Y$_4$P$_2$Se$_3$ (P$\bar{6}$m2, #187) by r2SCAN => cell volume per atom 27.1 Å^3/atom
ordered Ge$_{0.5}$Si$_{0.5}$O$_2$ (Cmmm, #65), +3% uniaxial strain along [010], other dimensions held by revPBE => calculated lowest direct bandgap 2.785 eV
GeNbAsO$_6$ (P312, #149) by PBE => E$_f$ -1.65 eV atom⁻¹
Fe2PtPd (P4/mmm), spins ferromagnetic by RPBE => N(E) within ~0.4 eV of E$_F$ 0.707 states/eV per atom, DOS spin polarization near E$_F$ -53.78 %, maximum spin magnetic moment on a single atom 3.126 μB
LaSO (Cmce), -0.75% uniaxial strain along [100] by MACE-MPA-0 (machine-learned potential) => cell volume per atom 19.6 Å^3/atom [experiment: unstrained LaSO (Cmce): volume = 19.43 Å³/atom (diffraction)]
rhombohedral GaLaO3 (R-3c), -1.2% biaxial strain in the (0001) plane by PBE => lattice strain Δd/d$_0$ of the (0001) planes 0.800 %
YGaAl$_2$N$_4$ (C2/m, #12), -1% uniaxial strain along [100] by LDA => conduction-band effective mass 0.43 m0
Pb$_2$ZrTiO$_6$ (P4/mmm, #123) by HSE06 => calculated lowest direct bandgap 2.853 eV
zircon-type YAsO4 (I41/amd), -0.8% uniaxial strain along [100] by PBE (remark: without LO-TO splitting) => highest phonon wavenumber at q = 0 (without LO–TO splitting) 843 cm^-1 [experiment: unstrained YAsO4 (I41/amd): highest zone-centre phonon = 888 cm⁻¹ (powder, Raman)]
Pb$_4$Nb$_2$O$_9$ (P$\bar{3}$m1, #164) by SevenNet-0 (machine-learned potential) => cell volume per atom 16.6 Å^3/atom
Ir2GeSi2 (I4/mmm), +0.75% biaxial strain in the (001) plane by PBEsol => lattice parameter along the a axis 4.106 Å, unit-cell parameter c 9.449 Å, density 10.70 g/cm^3, mean NN distance 2.504 Å, shortest Ge–neighbor distance in the first coordination shell 3.126 Å, maximum first-shell bond length around germanium 3.130 Å
ordered HgSe$_{0.5}$Te$_{0.5}$ (P$\bar{4}$m2, #115) by PBEsol (remark: without LO-TO splitting) => highest phonon wavenumber at q = 0 (without LO–TO splitting) 151 cm^-1